compound & symmetry & system & theory & remark & result & measured \\
\hline
IrSn & #166 & - & SCAN & - & calculated E$_g$ 0.00 eV & - \\
orthorhombic PdGe & - & 2.5 GPa & optPBE-vdW & - & mean atomic volume 16.5 A^3/atom & PdGe (Pnma) at ambient pressure: volume 15.75 Å³/atom (diffraction) \\
CBrN & #129 & - & rVV10 & without LO-TO splitting & highest-frequency Γ mode without LO–TO splitting 2188 cm^-1 & CBrN (Pmmn): highest zone-centre phonon 2190 cm⁻¹ (polycrystal, 78 K, Raman) \\
Pt2NiAl3 & P-4m2 & - & EAM (force field) & - & stiffness matrix element C11 134.9 GPa; stiffness matrix element C12 148.0 GPa; stiffness matrix element C13 121.5 GPa; stiffness matrix element C33 144.2 GPa; stiffness matrix element C44 -8.88 GPa & - \\
Pd$_6$Cu & #148 & - & r²SCAN+SOC & - & N(E) within ~0.2 eV of E$_F$ 1.699 states/eV per atom & - \\
Sr2SiGeH12 & R-3m & +2.4% biaxial strain in the (0001) plane, other dimensions held & SOGGA & - & calculated E$_g$ 0.66 eV & - \\
BaSrZr$_2$O$_6$ & #160 & 20 GPa & PBEsol & - & unit-cell parameter a 5.688 Å; c 13.93 Å; theoretical density 6.425 g/cm3; relative volume change -9.560 % & - \\
pseudowollastonite-type SrSiO$_3$ & - & -0.5% biaxial strain parallel to (010) & r2SCAN & - & unit-cell parameter a 12.29 Å; unit-cell parameter b 7.193 Å; c 10.86 Å; theoretical density 3.654 g/cm3; mean nearest-neighbour distance 1.782 Å; shortest Si–X distance (X in the first shell) 1.592 Å & SrSiO3 (C2/c): a = 12.305, b = 7.129, c = 10.861 Å (single crystal, single-crystal diffraction, on the paper's own axes); unstrained SrSiO3 (monoclinic, C2/c): density 3.65 g/cm³ \\
PtSeBr & C2/m & - & r²SCAN+rVV10 & doubtful & directionally averaged hole effective mass (harmonic mean) 1.546 m_e & - \\
AuAg$_2$Sn$_4$ & #12 & +3% biaxial strain parallel to (001), zero out-of-plane strain & HSE06 & - & calculated E$_g$ 0.00 eV & - \\
NbNi$_4$Al & #216 & - & LDA & - & N(E) within ~0.2 eV of E$_F$ 1.058 states/eV per atom & - \\
Ti$_4$GaC$_3$ MAX phase & - & +2% biaxial strain parallel to (0001) & PBEsol & - & N(E) within ~0.4 eV of E$_F$ 0.263 states/eV per atom; E$_{strained}$ − E$_{unstrained}$ 12.54 meV per atom; mean in-plane stress σ$_∥$ (positive = tensile) 8.419 GPa & - \\
Ga5N4Sb & R3m & -0.5% biaxial strain in the (0001) plane & rev-vdW-DF2 & - & mean atomic volume 14.5 A^3/atom & - \\
ZrAu$_3$ & #59 & +3% biaxial strain parallel to (010) & OFR2 & - & N(E) within ~0.2 eV of E$_F$ 0.541 states/eV per atom & - \\
Ca$_3$Sc$_3$Si$_2$TaO$_{14}$ & #150 & - & HSE06 & - & formation energy from the elements -3.34 eV/atom & - \\
Y$_2$In$_4$O$_9$ & #8 & -1% biaxial strain parallel to (001) & r2SCAN & - & maximum first-shell bond length around yttrium 2.526 Å; (001) out-of-plane strain 0.745 % & - \\
Co$_4$Pt$_5$In & #123 & - & HSE06 & - & calculated E$_g$ 0.00 eV & - \\
Mo$_2$CrPdN & #123 & - & MACE-MPA-0 (machine-learned potential) & - & stiffness matrix element C44 87.01 GPa; Poisson's ratio from the Hill-averaged bulk and shear moduli 0.345; isotropic aggregate V$_P$ 6.213 km s⁻¹; transverse elastic wave velocity in the polycrystal 3.024 km s⁻¹; Debye temperature (elastic) 427.8 K & - \\
Nb$_4$CrOsB$_4$ & #83 & - & PBEsol & - & formation energy from the elements -0.67 eV/atom & - \\
HfFe4Zr & F-43m & - & LAK & - & net magnetization 1.25 μB per atom & - \\
BaCa$_2$CdSi$_2$O$_8$ & #164 & - & r2SCAN & - & formation energy from the elements -2.95 eV/atom & - \\
Hf$_6$Ga$_2$Si & #123 & - & LDA & - & N(E) within ~0.2 eV of E$_F$ 1.003 states/eV per atom & - \\
Hg$_5$ZnS$_2$Te$_4$ & #156 & - & PBEsol & - & K$_0$ 47 GPa & - \\
Cu$_2$NiMoO$_6$ & #146 & constrained to the Mn$_2$NiMoO$_6$ lattice & PBEsol+DMFT & - & max. long-lived d moment (PM state) 1.772 Bohr magnetons; maximum equal-time d-shell moment 1.840 Bohr magnetons & - \\